DFT results

| compound | symmetry | observed | theory | result |
|---|---|---|---|---|
| AgHgPS4 | Pc | band gap = 2.63 eV (optical band gap) | HSE | calculated least direct gap 2.60 eV |
| monoclinic Ba2Cd2As3 | C2/m | - | r2SCAN+rVV10 | formation energy -0.97 eV/atom |